Q: What does DFT-HSE06 give for Mg4S3Te (Cm) (at 4 GPa)?
A: The calculated minimum vertical band gap is 3.034 eV.

Task: estimate the DFT-PBEsol result for Zn<sub>5</sub>HgSTe<sub>5</sub> (No. 8) (on the lattice of Cd5HgSTe5) (remark: doubtful: the gap is so narrow that the bands may be crossed or inverted).
Answer: calculated minimum vertical band gap 0.087 eV

Q: What does HSE06+D3(BJ) give for ReSTe (No. 216)?
A: The calculated minimum vertical band gap is 1.167 eV.

Task: estimate the HSE06@PBE result for CdZnGa<sub>4</sub>O<sub>8</sub> (No. 12) (-1% biaxial strain in the (001) plane).
Answer: calculated minimum vertical band gap 2.381 eV

Q: What does DFT-PBEsol give for CsSrCl3 (Cm)?
A: The calculated minimum vertical band gap is 5.152 eV.

Q: What does GFN1-xTB (tight binding) give for AlB<sub>5</sub>P<sub>6</sub> (No. 8) (-0.8% uniaxial strain along [100])?
A: The calculated minimum vertical band gap is 1.765 eV.

Q: What does HSE06@PBE give for Ga<sub>4</sub>Te<sub>3</sub>Se (No. 156) (+2.25% biaxial strain in the (0001) plane, other dimensions held) (remark: doubtful: the step to a band edge, which was taken from another method's bands, may not hold here)?
A: The calculated minimum vertical band gap is 0.281 eV.

Q: What does HSE06@PBE give for wurtzite ZnS (-2.4% uniaxial strain along [11-20])?
A: The calculated minimum vertical band gap is 3.380 eV.
When unstrained ZnS (P63mc) is measured, the band gap is 3.87 eV.

Task: estimate the DFT-HSE06 result for BiSb<sub>3</sub>Se<sub>3</sub>Te<sub>3</sub> (No. 160) (+2.4% biaxial strain in the (001) plane, other dimensions held).
Answer: calculated minimum vertical band gap 0.332 eV

Q: What does DFT-HSE06 give for TiPBr (No. 156)?
A: The calculated minimum vertical band gap is 2.029 eV.

Task: estimate the DFT-PBE result for LiInTe<sub>2</sub> (No. 160) (remark: doubtful: the gap is so narrow that the bands may be crossed or inverted).
Answer: calculated minimum vertical band gap 0.082 eV
When LiInTe2 (tetragonal, I-42d) is measured, the band gap is 1.5 eV (direct).

Task: estimate the TPSS result for CdS (P3121).
Answer: calculated minimum vertical band gap 1.200 eV
In the lab, CdS (greenockite, P63mc) shows a band gap of 2.4 eV.